DFT results

DFT (r2SCAN) predicts that NbWIrO9 (space group P3m1) has a unit-cell parameter a of 5.375 Å, a c-axis lattice parameter of 6.633 Å, a density of 6.133 g/cm³ and a mean nearest-neighbour distance of 1.863 Å.

rVV10 gives AsSBr (space group #2) (at 2 GPa) a unit-cell parameter a of 3.719 Å, a unit-cell edge length b of 6.464 Å, a c-axis lattice parameter of 6.459 Å, a density of 4.264 g/cm³, a mean nearest-neighbour distance of 2.544 Å and a d_min(As–first shell) of 2.396 Å.

r²SCAN+D3(BJ) predicts that Nb4C2SeSTe2 (space group #8) has a unit-cell parameter a of 19.40 Å, a unit-cell edge length b of 3.350 Å, a c-axis lattice parameter of 5.794 Å, a density of 7.042 g/cm³, a mean nearest-neighbour distance of 2.417 Å and a conventional unit cell angle β of 107.4 degrees.

DFT (r2SCAN) gives the Ta-Co-Cu compound Ta2Co3Cu (space group #166) a unit-cell parameter a of 4.784 Å, a c-axis lattice parameter of 11.42 Å, a density of 13.25 g/cm³, a mean nearest-neighbour distance of 2.480 Å, a d_min(Co–first shell) of 2.352 Å and a longest Co bond length in the first coordination shell of 2.392 Å.

DFT (r2SCAN) predicts that InPS2Se2 (space group #1) has a unit-cell parameter a of 5.901 Å, a unit-cell edge length b of 5.902 Å, a c-axis lattice parameter of 6.154 Å, a density of 3.773 g/cm³ and a mean nearest-neighbour distance of 2.182 Å.

hybrid DFT (HSE06) gives Cd3ZnTe4 (cadmium zinc telluride) (space group #38) (-3% strain applied along the [100] axis) a unit-cell parameter a of 4.424 Å, a unit-cell edge length b of 9.142 Å, a c-axis lattice parameter of 13.17 Å, a density of 5.693 g/cm³, a mean nearest-neighbour distance of 2.748 Å and a d_min(Te–first shell) of 2.692 Å.

DFT (r2SCAN) gives Ni3Sb (nickel antimonide) (space group #221) a unit-cell parameter a of 3.692 Å, a density of 9.828 g/cm³, a mean nearest-neighbour distance of 2.611 Å and an average nearest-neighbor distance around Sb (CN = 12) of 2.611 Å.

DFT (r2SCAN) gives VFe2Ni (space group P4/mmm) (at 2.5 GPa) (remark: doubtful) a unit-cell parameter a of 3.586 Å, a c-axis lattice parameter of 3.563 Å, a density of 8.020 g/cm³, a mean nearest-neighbour distance of 2.528 Å and a ⟨d⟩ from the V site to its 12 NNs of 2.530 Å.

DFT (r2SCAN) gives ω-Fe (space group P6/mmm) a unit-cell parameter a of 4.211 Å, a c-axis lattice parameter of 2.404 Å, a density of 7.536 g/cm³ and a mean nearest-neighbour distance of 2.404 Å. Experimentally, Fe (bc cubic, Im-3m) has a density of 7.86 g/cm³ (293 K).

hybrid DFT (HSE06) gives BaSr2CaSe4 (barium strontium calcium selenide) (space group #10) (-1% strain applied along the [100] axis) a unit-cell parameter a of 7.629 Å, a unit-cell edge length b of 4.460 Å, a c-axis lattice parameter of 7.734 Å, a density of 4.471 g/cm³, a mean nearest-neighbour distance of 3.107 Å and a d_min(Sr–first shell) of 3.078 Å.

DFT (r2SCAN) gives ScInN2 (scandium indium nitride) (space group #160) a unit-cell parameter a of 3.506 Å, a c-axis lattice parameter of 16.98 Å, a density of 5.173 g/cm³, a mean nearest-neighbour distance of 2.117 Å, a d_min(In–first shell) of 2.165 Å and a longest In bond length in the first coordination shell of 2.176 Å.

DFT (r2SCAN) gives BaSr2ZrAl2O9 (space group #164) ((0001) in-plane biaxial strain of -1%) a unit-cell parameter a of 5.519 Å, a c-axis lattice parameter of 6.905 Å, a density of 5.486 g/cm³, a mean nearest-neighbour distance of 2.082 Å, a d_min(Zr–first shell) of 2.067 Å and a longest Zr bond length in the first coordination shell of 2.067 Å.

r²SCAN+D3(BJ) gives CdI2-type HfSe2 a unit-cell parameter a of 3.744 Å, a c-axis lattice parameter of 6.199 Å, a density of 7.424 g/cm³, a mean nearest-neighbour distance of 2.662 Å, a d_min(Se–first shell) of 2.662 Å and a longest Se bond length in the first coordination shell of 2.662 Å. In the lab, HfSe2 (P-3m1) shows a = 3.748 Å (CdI2 type) and a density of 7.46 g/cm³.

DFT (r2SCAN) gives Zr2NiGa3 (space group R-3m) a unit-cell parameter a of 5.220 Å, a c-axis lattice parameter of 12.28 Å, a density of 7.741 g/cm³, a mean nearest-neighbour distance of 2.678 Å and an average nearest-neighbor distance around Zr (CN = 16) of 3.054 Å.

DFT (r2SCAN) gives Sc2CuAgSe4 (space group Cm) a unit-cell parameter a of 14.91 Å, a unit-cell edge length b of 3.944 Å, a c-axis lattice parameter of 6.795 Å, a density of 5.378 g/cm³, a mean nearest-neighbour distance of 2.560 Å and a conventional unit cell angle β of 116.9 degrees.

DFT (r2SCAN) gives CsC2O2 (space group #12) (+2.4% strain applied along the [010] axis) a unit-cell parameter a of 11.13 Å, a unit-cell edge length b of 7.187 Å, a c-axis lattice parameter of 4.724 Å, a density of 3.324 g/cm³, a mean nearest-neighbour distance of 1.613 Å and a d_min(Cs–first shell) of 3.059 Å. As measured, CsC2O2 (C2/m) has a = 11.177, b = 7.045, c = 4.742 Å (295 K, X-ray powder diffraction, on the paper's own axes).

hybrid DFT (HSE06) predicts that Ba2Cu2STeSe (space group #8) ((001) in-plane biaxial strain of +1%) has a unit-cell parameter a of 12.79 Å, a unit-cell edge length b of 4.340 Å, a c-axis lattice parameter of 7.917 Å, a density of 5.712 g/cm³, a mean nearest-neighbour distance of 2.639 Å and a d_min(Ba–first shell) of 3.010 Å.

DFT (r2SCAN) predicts that NaGaIn2Cl6 (sodium gallium indium chloride) (space group #148) has a unit-cell parameter a of 7.326 Å, a c-axis lattice parameter of 16.78 Å, a density of 3.418 g/cm³ and a mean nearest-neighbour distance of 2.585 Å.

DFT (r2SCAN) gives the V-W-Ru compound V3WRu2 (space group #123) a unit-cell parameter a of 3.012 Å, a c-axis lattice parameter of 9.067 Å, a density of 10.88 g/cm³ and a mean nearest-neighbour distance of 2.601 Å.

DFT (r2SCAN) predicts that BeSnPAs (space group #24) has a unit-cell parameter a of 5.507 Å, a unit-cell edge length b of 5.510 Å, a c-axis lattice parameter of 11.09 Å, a density of 4.612 g/cm³ and a mean nearest-neighbour distance of 2.305 Å.

DFT (r2SCAN) gives K2CdZrO4 (potassium cadmium zirconium oxide) (space group #82) a unit-cell parameter a of 6.012 Å, a c-axis lattice parameter of 8.227 Å, a density of 3.862 g/cm³ and a mean nearest-neighbour distance of 2.186 Å.

DFT (PBEsol) predicts that the Au-Zn compound Au2Zn (space group #139) has a unit-cell parameter a of 2.965 Å, a c-axis lattice parameter of 10.83 Å, a density of 16.02 g/cm³ and a mean nearest-neighbour distance of 2.688 Å.

DFT (r2SCAN) predicts that chalcostibite CuSbS2 (space group Pnma) has a unit-cell parameter a of 6.083 Å, a unit-cell edge length b of 3.792 Å, a c-axis lattice parameter of 14.56 Å, a density of 4.933 g/cm³, a mean nearest-neighbour distance of 2.328 Å and a d_min(Cu–first shell) of 2.283 Å. Measurements on it find a = 6.016, b = 3.797, c = 14.499 Å (powder XRD, on the paper's own axes) and a density of 4.95 g/cm³ (chalcostibite, natural mineral).

DFT (r2SCAN) predicts that MgCd4SSe4 (space group Imm2) has a unit-cell parameter a of 4.276 Å, a unit-cell edge length b of 4.285 Å, a c-axis lattice parameter of 30.07 Å, a density of 4.955 g/cm³ and a mean nearest-neighbour distance of 2.599 Å.